Crystal & Symmetry & System & expt. & Theory & Remark & Result \\
\hline
tetragonal InPt$_5$As & P4/mmm & Hg$_\text{In}$, 1/4 substitution & - & DFT (PBE) & - & cell length a 4.048 Å; c 7.207 Å; average of the 12 shortest interatomic distances from the doping site 2.899 Å; ΔV/V (per-atom volumes) 0.217 % \\
monoclinic ordered Mg$_{0.25}$Cd$_{0.5}$Zn$_{0.25}$S & Pm & Cl$_\text{S}$ (next to 1 Cd, 2 Mg and 1 Zn), -1.2% biaxial strain in the (001) plane ({10-10} of the parent hexagonal lattice), 25% Cl doping & - & DFT (PBEsol) & - & cell length a 6.467 Å; b-axis length 3.950 Å; c 8.057 Å; average of the 4 shortest interatomic distances from the doping site 2.851 Å; ΔV/V (per-atom volumes) 14.27 % \\
monoclinic ordered Sc$_{0.25}$Ga$_{0.25}$Al$_{0.5}$N & Cm & - & - & DFT (PBEsol) & - & cell length a 11.74 Å; b-axis length 3.220 Å; c 5.584 Å \\
orthorhombic ordered Ta$_{0.5}$Nb$_{0.5}$Sb & Imm2 & Se$_\text{Sb}$ (next to 4 Nb and 2 Ta), 25% Se-doped & - & DFT (PBEsol) & - & cell length a 3.631 Å; b-axis length 3.646 Å; c 12.02 Å; average of the 6 shortest interatomic distances from the doping site 2.686 Å; ΔV/V (per-atom volumes) -3.810 % \\
Hf3CN2 & P-3m1 & - & - & DFT (PBE) & - & cell length a 3.238 Å; c 7.913 Å \\
rhombohedral ordered CdS$_{0.2}$Se$_{0.8}$ & R3m & Al$_\text{Cd}$ (site 1 of 5), 6.67% Al-doped & - & DFT (PBE) & - & cell length a 4.345 Å; c 53.09 Å; average of the 4 shortest interatomic distances from the doping site 2.424 Å; ΔV/V (per-atom volumes) -0.348 % \\
β-MnO2 & P42/mnm & - & a = 4.396, c = 2.871 Å (β, rutile type) & DFT (PBEsol) & - & cell length a 4.376 Å; c 2.831 Å \\
ordered Hf$_{0.5}$Zr$_{0.5}$S$_{1.5}$Se$_{0.5}$ & - & 2D sheet & - & DFT-LDA & - & cell length a 3.618 Å; b-axis length 6.252 Å; height difference Δz between the highest and lowest atoms 3.040 Å \\
Ga2Al3As5 & R3m & - & - & DFT (PBE) & - & cell length a 4.059 Å; c 49.67 Å; volumetric mass density 4.182 g/cc; nearest-neighbor distance averaged over all atoms 2.483 Å; shortest interatomic contact 2.481 Å \\
monoclinic ZnCa$_2$Ge$_3$H$_2$ & Pm & - & - & DFT (PBE) & - & cell length a 4.775 Å; b-axis length 4.160 Å; c 7.197 Å \\
In5Ga2N7 & R3m & Ge substituting for In (site 5 of 5), 6.67% Ge & - & DFT (PBEsol) & - & cell length a 3.412 Å; c 58.72 Å; average of the 4 shortest interatomic distances from the doping site 1.904 Å; ΔV/V (per-atom volumes) -1.087 % \\
rhombohedral AgCu$_3$Mg$_2$ & R$\bar{3}$m & - & - & DFT-LDA & - & cell length a 4.876 Å; c 12.72 Å \\
tetragonal PbBi$_2$Ca & P4/mmm & - & - & r2SCAN meta-GGA & - & cell length a 5.149 Å; c 4.632 Å \\
orthorhombic CoFe$_2$ & Cmme & - & - & DFT (PBE) & - & cell length a 2.842 Å; b-axis length 4.028 Å; c 12.10 Å; volumetric mass density 8.185 g/cc; nearest-neighbor distance averaged over all atoms 2.453 Å; shortest interatomic contact 2.447 Å \\
monoclinic BaN$_2$ (barium diazenide) & C2/c & - & a = 7.171, b = 4.395, c = 7.236 Å (powder X-ray diffraction, on the paper's own axes) & r2SCAN meta-GGA & - & cell length a 7.136 Å; b-axis length 4.405 Å; c 7.275 Å; volumetric mass density 4.968 g/cc; nearest-neighbor distance averaged over all atoms 1.698 Å; lattice angle β of the conventional cell 104.8 ° \\
orthorhombic magnesium silicon nitride & - & B$_\text{Si}$, 12.5% B-doped & - & DFT (PBE) & - & cell length a 5.281 Å; b-axis length 6.468 Å; c 4.987 Å; average of the 4 shortest interatomic distances from the doping site 1.619 Å; ΔV/V (per-atom volumes) -1.986 % \\
WMoS2Te2 & P3m1 & P substituting for Te (next to 3 W), 1 in 8 & - & PBE+D3(BJ) & - & cell length a 3.304 Å; c 12.61 Å; average of the 3 shortest interatomic distances from the doping site 2.439 Å; ΔV/V (per-atom volumes) -1.824 % \\
B2 ScAg & Pm-3m & - & a = 3.412 Å (CsCl type, 298 K) & DFT (PBEsol) & - & cell length a 3.381 Å; volumetric mass density 6.565 g/cc; nearest-neighbor distance averaged over all atoms 2.928 Å; shortest interatomic contact 2.928 Å \\
rhombohedral ordered Hg$_{0.2}$Zn$_{0.8}$S & R3m & Cl$_\text{S}$ (site 3 of 5), 6.67% Cl-doped & - & DFT (PBEsol) & - & cell length a 3.859 Å; c 48.39 Å; average of the 4 shortest interatomic distances from the doping site 2.593 Å; ΔV/V (per-atom volumes) 2.052 % \\
cubic diamond (carbon) & - & Si$_\text{C}$, 1/54 substitution & - & DFT (PBEsol) & - & cell length a 3.589 Å; average of the 4 shortest interatomic distances from the doping site 1.726 Å; ΔV/V (per-atom volumes) 3.024 % \\
Nowotny–Juza lithium zinc nitride & - & Hg$_\text{Li}$, 1/16 substitution & - & DFT (PBEsol) & - & cell length a 4.926 Å; average of the 4 shortest interatomic distances from the doping site 2.372 Å; ΔV/V (per-atom volumes) 4.702 % \\
monoclinic MoVC & Cm & Nb$_\text{V}$, 25% Nb-doped, under +1% (11$\bar{2}$0) epitaxial strain & - & DFT (PBE) & - & cell length a 5.217 Å; b-axis length 3.015 Å; c 4.622 Å; average of the 3 shortest interatomic distances from the doping site 2.133 Å; ΔV/V (per-atom volumes) 1.696 % \\
tetragonal NiFeLi$_2$O$_4$ & I$\bar{4}$m2 & - & - & DFT (PBEsol) & - & cell length a 4.006 Å; c 8.122 Å \\
tetragonal Ru$_2$NbSrSi$_2$ & P4mm & Zr$_\text{Nb}$, 1/4 substitution & - & DFT (PBE) & - & cell length a 4.105 Å; c 7.202 Å; average of the 9 shortest interatomic distances from the doping site 2.912 Å; ΔV/V (per-atom volumes) 0.757 % \\
cubic ThO$_2$ (thorium(IV) oxide) & Fm$\bar{3}$m & N$_\text{O}$, 1/16 substitution & - & r2SCAN meta-GGA & - & cell length a 5.611 Å; average of the 4 shortest interatomic distances from the doping site 2.435 Å; ΔV/V (per-atom volumes) 0.478 % \\
monoclinic CdBe$_3$O$_4$ & Pm & - & - & DFT (PBEsol) & - & cell length a 4.562 Å; b-axis length 2.819 Å; c 5.893 Å \\
trigonal ordered Mg$_{0.5}$Zn$_{0.5}$Te & P3m1 & - & - & DFT (PBEsol) & - & cell length a 4.398 Å; c 21.91 Å \\
calcite-type nickelous carbonate & - & N$_\text{O}$, 16.7% N-doped & - & DFT (PBE) & not the ground state & cell length a 4.594 Å; c 14.73 Å; d$_{avg}$ (doped site to nearest atom) 1.310 Å; ΔV/V (per-atom volumes) -3.002 % \\
trigonal ordered MgS$_{0.25}$Te$_{0.75}$ & P3m1 & Sb$_\text{Te}$ (site 3 of 3), 1/12 substitution & - & DFT (PBE) & - & cell length a 4.444 Å; c 14.68 Å; average of the 4 shortest interatomic distances from the doping site 2.808 Å; ΔV/V (per-atom volumes) 0.028 % \\
hexagonal ordered In$_{0.5}$Ga$_{0.5}$Te & P$\bar{6}$m2 & - & - & PBE+D3(BJ) & - & cell length a 4.200 Å; c 17.00 Å \\
tetragonal VTaTiC$_3$ & I4mm & - & - & r2SCAN meta-GGA & - & cell length a 3.069 Å; c 12.96 Å; volumetric mass density 8.589 g/cc; nearest-neighbor distance averaged over all atoms 2.101 Å; average nearest-neighbor distance around V (CN = 6) 2.155 Å \\
trigonal GeSi$_2$ & P3m1 & - & - & DFT (PBEsol) & - & cell length a 3.892 Å; c 9.522 Å \\